PET-OMAD-S+D3(BJ) (machine-learned potential) run on ordered InSe0.5S0.5 [R3m, #160], pressure: 6 GPa (remark: without LO-TO splitting) finished: highest optical phonon frequency at Γ = 301 cm⁻¹
PET-OMat-S (machine-learned potential) run on PtIrW2 [Pmm2, #25] (remark: without LO-TO splitting) finished: highest optical phonon frequency at Γ = 185 cm⁻¹
PET-OMat-S (machine-learned potential) run on marcasite-type RuSb2 [Pnnm], +0.75% biaxial strain in the (100) plane (remark: without LO-TO splitting) finished: highest optical phonon frequency at Γ = 229 cm⁻¹
PET-MAD-S 1.6 (machine-learned potential) run on TlHF2 [P4/mmm, #123] (remark: without LO-TO splitting) finished: highest optical phonon frequency at Γ = 1743 cm⁻¹
GGA-PBE run on Ga3PAs2 [Imm2, #44], -2.25% axial strain along [001] at fixed cross-section (remark: without LO-TO splitting) finished: highest optical phonon frequency at Γ = 351 cm⁻¹
PET-OMat-S (machine-learned potential) run on Sr3SiSe [P3m1, #156], pressure: 1 GPa (remark: without LO-TO splitting) finished: highest optical phonon frequency at Γ = 273 cm⁻¹
PET-OMat-S (machine-learned potential) run on fluorite-type In2Pt (remark: without LO-TO splitting) finished: highest optical phonon frequency at Γ = 127 cm⁻¹
MACE-MPA-0 (machine-learned potential) run on SnZnO2 [P3m1] (remark: doubtful: it relaxed to a cell whose proportions differ from the given one's by over 8%; without LO-TO splitting) finished: highest optical phonon frequency at Γ = 436 cm⁻¹
PBE+D3(BJ) run on 1T-PtSe2, ε_biax = +2.4% in the (0001) plane (remark: without LO-TO splitting) finished: highest optical phonon frequency at Γ = 209 cm⁻¹
PET-OMat-S+D3(BJ) (machine-learned potential) run on Cd2PI [R3m], -1% biaxial strain in the (0001) plane (remark: without LO-TO splitting) finished: highest optical phonon frequency at Γ = 300 cm⁻¹
SevenNet-l3i5 (machine-learned potential) run on CrAuO2 [R-3m, #166], constrained to the AgCrO2 lattice (remark: without LO-TO splitting) finished: highest optical phonon frequency at Γ = 541 cm⁻¹
GGA-PBE run on epsilon-FeSi, pressure: 6 GPa (remark: without LO-TO splitting) finished: highest optical phonon frequency at Γ = 484 cm⁻¹ [experimental value: FeSi (cubic B20, P213) at ambient pressure: highest zone-centre phonon = 454 cm⁻¹ (single crystal, 4 K, far-infrared reflectivity)]
GGA-PBEsol run on AlTc2 [I4/mmm, #139], -2.25% axial strain along [001] at fixed cross-section (remark: without LO-TO splitting) finished: highest optical phonon frequency at Γ = 364 cm⁻¹
GGA-PBEsol run on chalcopyrite MgSiSb2 (remark: without LO-TO splitting) finished: highest optical phonon frequency at Γ = 337 cm⁻¹
GGA-PBEsol run on ordered GaP0.5As0.5 [P3m1, #156] (remark: without LO-TO splitting) finished: highest optical phonon frequency at Γ = 350 cm⁻¹
GGA-PBEsol run on Al4CdAs4S [R3m, #160] (remark: without LO-TO splitting) finished: highest optical phonon frequency at Γ = 446 cm⁻¹